{"compound": "Sr2FeCuO4", "space_group": "C2/m", "method": "PBEsol", "theoretical band gap [eV]": 0.18}
{"compound": "RuAg₃F₇", "space_group": "No. 8", "method": "HSE06", "magnetic moment [μB per atom]": 0.18}
{"compound": "chalcopyrite TlAgTe₂", "system": "lattice parameters set to AgInTe₂ values", "method": "PBEsol", "shear modulus (Hill average) [GPa]": 11.75, "Young's modulus (Hill average) [GPa]": 32.61, "elastic constant C11 [GPa]": 57.39, "elastic constant C12 [GPa]": 43.81, "elastic constant C13 [GPa]": 43.71, "elastic constant C33 [GPa]": 56.48}
{"compound": "Sc2Ir3PdSi4", "space_group": "P-4m2", "method": "r²SCAN", "formation energy [eV per atom]": -0.98}
{"compound": "CaMgSn2O6", "space_group": "Pmn21", "method": "PBEsol", "formation energy [eV per atom]": -2.24}
{"compound": "Zn₃Hg₄Se₂Te₅", "space_group": "No. 160", "method": "PET-OMat-S (machine-learned potential)", "formation energy [eV per atom]": -0.29}
{"compound": "AlCu₂Pt", "space_group": "No. 123", "method": "r²SCAN", "formation energy [eV per atom]": -0.51}
{"compound": "Sr3Zn4Si2", "space_group": "C2/m", "method": "PBEsol+D3(BJ)", "theoretical band gap [eV]": 0.00}
{"compound": "AlTi₃C₂", "space_group": "No. 194", "system": "under biaxial strain of -2% in the (11-20) plane", "method": "PBEsol", "theoretical band gap [eV]": 0.00, "experiment": "unstrained AlTi3C2 (MAX phase, P63/mmc): band gap = 0 eV (a metal, no gap)"}
{"compound": "C₁₆H₄Br₄N₄", "space_group": "No. 2", "method": "PET-OMAD-S+D3(BJ) (machine-learned potential)", "remark": "doubtful: it relaxed to a cell whose proportions differ from the given one's by over 8%", "shear modulus (Hill average) [GPa]": 6.10, "Young's modulus (Hill average) [GPa]": 16.20, "Poisson's ratio (Hill average)": 0.328}
{"compound": "InPd₄Ni", "space_group": "No. 65", "method": "r²SCAN+rVV10", "volume [Å³ per atom]": 14.8}
{"compound": "scheelite-type VLuO₄", "method": "PET-OMat-S (machine-learned potential)", "volume [Å³ per atom]": 11.6, "experiment": "VLuO4 (I41/amd): volume = 12.80 Å³/atom (298 K, diffraction)"}
{"compound": "wurtzite-stannite HgCu₂GeS₄", "system": "under 12 GPa", "method": "AK13", "theoretical band gap [eV]": 1.22, "experiment": "HgCu2GeS4 (high-temperature orthorhombic, Pmn21) at ambient pressure: band gap = 1.6 eV"}
{"compound": "SbSe₂", "space_group": "No. 12", "system": "under biaxial strain of +3% in the (001) plane", "method": "r²SCAN50", "theoretical band gap [eV]": 3.41}
{"compound": "ZnSrSi₂O₆", "space_group": "No. 148", "method": "MACE-MPA-0 (machine-learned potential)", "bulk modulus [GPa]": 124}
{"compound": "Nb5Te4", "space_group": "I4/m", "system": "+3% uniaxial strain along [001]", "method": "PBEsol", "remark": "doubtful", "energy relative to the unstrained cell [meV/atom]": 5.856}